DFT results

Task: estimate the optB88-vdW result for a 2D slab of ordered Hf0.5Zr0.5S2 (ΔL/L0 = +3% along the in-plane direction orthogonal to a shortest lattice vector, other dimensions clamped) (remark: doubtful).
Answer: mean electron mass 0.45 electron masses

Q: What does PBEsol+D3(BJ) give for cuprite (Cu2O)?
A: The mean electron mass is 0.94 electron masses.
Experiment gives it an electron mass of 1 m_e (cuprite, single crystal, 1.2 K, magneto-absorption up to 32 T with exciton level fit).

Q: What does DFT-PBE give for ScNbO4 (space group P-4m2) (remark: doubtful)?
A: The mean electron mass is 0.63 electron masses.

Q: What does GLLB-SC give for TiO2 (space group P3121)?
A: The mean electron mass is 1.44 electron masses.
Measurements on TiO2 (anatase, I41/amd) find an electron mass of 1 m_e (single crystal).